Simulation summary

Formula	Space group	Case	Functional	Remark	Result	experiment
Co2MnPd	P4/nmm	-	PBEsol	-	enthalpy of formation 0.1 eV atom⁻¹	-
TiRu2Si	Fm-3m	-	optB88-vdW	-	mean atomic volume 14 Å³ per atom	-
BaSrLaBiO6	Cm	-	LDA	doubtful: it includes the strain energy of another functional's geometry	enthalpy of formation -2.7 eV atom⁻¹	-
SnSc2Te4	R-3m	-	r²SCAN+rVV10	doubtful: it includes the strain energy of another functional's geometry	ΔE (vs. I-4m2 phase) 539.2 meV atom⁻¹	-
36H-SiC	-	-	EDIP (force field)	-	mean atomic volume 10 Å³ per atom	volume = 10.33 Å³/atom (diffraction)
Mo4WAl	C2/m	+2% (001) biaxial strain	TASK	-	average DOS within approximately ±0.2 eV of the Fermi level 0.519 states/eV per atom	-
Co4Pd3Ni3	P3m1	-	BEEF-vdW	doubtful: it includes the strain energy of another functional's geometry	enthalpy of formation 0.1 eV atom⁻¹	-
Hf2S2SeTe	Cm	Cm ordering, 30% unlike pairs	HSE06	doubtful: it includes the strain energy of another functional's geometry	energy relative to the Pm ordering with 60% unlike pairs -9.080 meV atom⁻¹	-
La5As4Bi	I4/mmm	-	v2-sregTM	-	reflectivity at 589 nm 33.83 %; refractive index at a wavelength of 589 nm 3.105; optical extinction coefficient at a wavelength of 589 nm 1.385; refractive index at a wavelength of 193 nm 1.427; optical extinction coefficient at a wavelength of 193 nm 2.100	-
K2BaIrO4	I-4m2	+1% (001) biaxial strain	PBEsol	-	net magnetic moment μ 0.0 μ_B/atom	-
Li2CdIn	Fm-3m	-	PBEsol	-	elastic stiffness coefficient c44 43.14 GPa; ν_VRH 0.244	-
CdTiTeO6	P-31c	-	HSE06	-	calculated band gap 3.9 eV	-